1. Ba2BiNbO6 (P4/mmm), at 6 GPa: WC volume 15.1 Å³ per atom
2. ordered W$_{0.5}$Mo$_{0.5}$N (#164): PBE volume 10.2 Å³ per atom
3. ordered Sn$_{0.75}$Si$_{0.25}$ (#156), -2% biaxial strain in the (0001) plane: SevenNet-0 (machine-learned potential) volume 31.2 Å³ per atom
4. Al$_{2}$In$_{2}$N$_{3}$P (#25), -1.5% uniaxial strain along [100]: PET-OMAD-S (machine-learned potential) volume 14.7 Å³ per atom
5. TiO2 (Fd-3m), +0.75% biaxial strain in the (001) plane: LDA volume 23.8 Å³ per atom; vs measured: unstrained TiO2 (P42/mnm): volume = 10.38 Å³/atom (diffraction)
6. HfSi7C8 (R3m): MACE-MPA-0 (machine-learned potential) volume 11.2 Å³ per atom
7. AgF$_{4}$Sc (#166): PBE volume 13.7 Å³ per atom
8. O$_{5}$Ta$_{2}$ (#65), -0.8% uniaxial strain along [100]: PET-MAD-S 1.6+D3(BJ) (machine-learned potential) volume 13.7 Å³ per atom; vs measured: unstrained O5Ta2 (Pmmm): volume = 12.73 Å³/atom (diffraction)
9. rock salt InN: PBEsol volume 12.5 Å³ per atom; vs measured: InN (P63mc): volume = 15.39 Å³/atom (diffraction)
10. SnSiGe2 (R3m), +1.6% uniaxial strain along [0001]: revTPSS volume 25.3 Å³ per atom
11. AlCaHfO$_{6}$Sr (#216), -1.5% biaxial strain in the (001) plane: MACE-MPA-0 (machine-learned potential) volume 12.2 Å³ per atom
12. MoSeTe (P21/m), +0.8% biaxial strain in the (001) plane: PBE+D3(BJ) volume 22.4 Å³ per atom